Compound  Space group  System  Method  Remark  Result  experiment
chalcopyrite AgGaS2  I-42d  (110) surface, 10.0 Å film  r²SCAN  doubtful: it includes the strain energy of another functional's geometry  E_surf 0.44 J/m2  -
Hf2ZrSnO8  Pmmm, no. 47  Nb atom occupying a Hf lattice site (site 1 of 2), 1 in every 4 substituted  PET-OMat-S (machine-learned potential)  -  energy of substitution 3.49 eV  -
Ni3Sn4 (001)  C2/m, no. 12  5.0 Å thin film  LDA  -  avg. NN distance rNN 2.506 Å; height difference between the highest and lowest nuclei in the film 2.938 Å; shortest interatomic distance 2.488 Å  -
α-PbO2-type SnO2  Pbcn  -  GW (G0W0@PBE)  -  theoretical bandgap 2.52 eV  SnO2 (Pbcn): band gap 3.74 eV (film, optical transmission)
InAl4P3As2  R3m, no. 160  neutral Al vacancy (site 1 of 4), relative to the pure elements, supercell of 40 atoms  r²SCAN  doubtful  defect formation energy 4.47 eV  -
SrZrO3  Pnma  (001) surface, 11.7 Å film  GGA-PBE  -  avg. NN distance rNN 2.132 Å; height difference between the highest and lowest nuclei in the film 10.59 Å; shortest interatomic distance 1.935 Å  -
HfZr2N3 (001)  Immm, no. 71  14.4 Å thin film  GGA-PBE  doubtful: it includes the strain energy of another functional's geometry  E_surf 2.53 J/m2  -
AgNO2  Imm2, no. 44  -  HSE06@PBE  -  theoretical smallest valence-to-conduction band gap at the same k-point 3.497 eV  -
B4N2AsP  R3m  (11-20) surface, 4.5 Å film  SevenNet-0 (machine-learned potential)  -  E_surf 0.11 J/m2  -
B2 AlRu (110)  Pm-3m, no. 221  10.6 Å thin film  RPBE  doubtful: it includes the strain energy of another functional's geometry  E_surf 2.11 J/m2  -
WMoN2  P63/mmc  neutral W vacancy, under +0.75% of biaxial strain in the (0001) plane (on the ordered crystal's own axes), 32-atom cell, from the pure elements  GGA-PBE  -  defect formation energy -0.92 eV  -
In3GaSe2S2  P3m1, no. 156  Zn atom occupying a Ga lattice site, -3% biaxial strain in the (0001) plane, 1/4 doping  PBE+D3(BJ)  doubtful: the moment doesn't fit the electron count, so bands are partly filled on this k-mesh  net magnetic moment of the simulation cell (spin only) 0.555 μ_B; maximum local spin moment 0.029 μ_B  -
Al3Ga2P4Sb  Cm, no. 8  -  MS2  doubtful  CBM effective mass 0.37 m_0  -
Sr3P4  Cc, no. 9  Si atom occupying a P lattice site (8-fold site), 1 in every 16 substituted  GGA-PBEsol  -  net magnetic moment of the simulation cell (spin only) 0.996 μ_B; maximum local spin moment 0.101 μ_B  -
Ir3Co7  P3m1, no. 156  -  LDA  doubtful: it includes the strain energy of another functional's geometry  formation enthalpy 0.12 eV per atom  -
SnGe2S3 (11-20)  P3m1, no. 156  7.7 Å thin film  GGA-PBEsol  -  E_surf 0.25 J/m2  -